Calculated properties

formula, space group, system, method, remark, theoretical bandgap energy [eV], experiment
tetragonal RhIn3, P42/mnm, "+2.25% biaxial strain in (110), no Poisson relaxation", DFT (PBEsol), -, 0.00, -
Mg5ZnSe3Te3, P3m1, -1.5% biaxial strain in the (11-20) plane, TPSSh, -, 2.50, -
orthorhombic CS2, Cmce, -, r²SCAN+D3(BJ), -, 3.23, -
ScGeBiTe4, -, 2D sheet, GW (G0W0@PBEsol), "doubtful: the step to a band edge, which was taken from another method's bands, may not hold here", 1.41, -
orthorhombic Ta12RhAuSb2, Pmm2, -, HSE06 hybrid DFT, -, 0.00, -
trigonal CsCdCoH6, P312, at 6 gigapascals, DD-r²SCANH, "doubtful: the k-points may have missed a band edge, or a crossing of bands", 4.19, -
cubic Rb2HgF6, Fm-3m, +1.6% strain applied along the [001] axis, MS1, -, 0.00, -
orthorhombic Sn3HfO8, C222, in the unit cell of Sn3GeO8, DD-RSH-CAM, -, 6.66, -
monoclinic Be2Ge2PSbAs2, C2, -, HSE06 hybrid DFT, -, 1.00, -
TiTe2, P63mc, -, r²SCAN+rVV10, -, 0.00, "TiTe2 (P-3m1): band gap = 0 eV (metallic, no gap)"
rhombohedral C3H12GaN, R3m, at 6 gigapascals, HSEsol, -, 6.41, -
orthorhombic ordered SrSe0.25Te0.75, Cmmm, +1.2% strain applied along the [100] axis, DSH, -, 2.91, -
orthorhombic ScGeTe4, Cmc21, -, v2-sregTM, -, 0.00, -
tetragonal La2Pt5Si2, P4/mmm, -, HSEsol, -, 0.00, -
chalcopyrite ZnSiAs2, I-42d, -3.6% isotropic strain within the (110) plane, HSEsol, -, 1.19, "unstrained ZnSiAs2 (chalcopyrite, I-42d): band gap = 1.74 eV (298 K, pseudodirect)"
tetragonal PtS, P42/mmc, -, HSE06@PBE, -, 1.54, "optical gap = 0.8 eV (tetragonal, B17, polycrystal)"
trigonal YScCu2O4, P-3m1, -2.4% isotropic strain within the (0001) plane, mBJ, -, 2.52, -
Ca4CoSe5, R-3m, -, HSE06 hybrid DFT, -, 2.41, -
ζ-Nb2O5, -, -, r2SCAN meta-GGA, -, 3.02, Nb2O5 (U3O8 type): band gap = 3.3 eV
rhombohedral Lu3AlTe6, R-3, -, HSE06 hybrid DFT, -, 1.04, -
rhombohedral Ga3Al2P4As, R3m, "+1.5% biaxial strain in (0001), no Poisson relaxation", HSE06 hybrid DFT, -, 2.05, -
cubic Li2CdSi, F-43m, -, HSE06 hybrid DFT, -, 0.34, -
monoclinic Lu2SSe2, C2/m, Immm ordering, TASK, -, 2.14, -
monoclinic Zn4Te2SSe, Cm, -, sX-LDA, -, 1.66, -
monoclinic CoNi2Cu3Al6, Pm, -, HSE06 hybrid DFT, -, 0.00, -
rhombohedral ScAl2GeNO, R-3m, -, DFT-LDA, -, 0.00, -
LaScCu2Ni2, P-3m1, -, HSE06 hybrid DFT, -, 0.00, -
Mg6GeO8, Fm-3m, -1.6% biaxial strain in the (001) plane, DD-r²SCANH, -, 8.18, -
LaPb, Pm-3m, on the lattice of LaIn, HSE06 hybrid DFT, -, 0.00, -
PdCuSn4, P4/mmm, -0.75% uniaxial strain along [001], HSE06 hybrid DFT, -, 0.00, -
monoclinic AuTlCl4, C2/m, in the unit cell of AuTlBr4, DFT-LDA, -, 1.46, -
Pb2HfSe4, I4/mmm, -, HSEsol, -, 0.80, -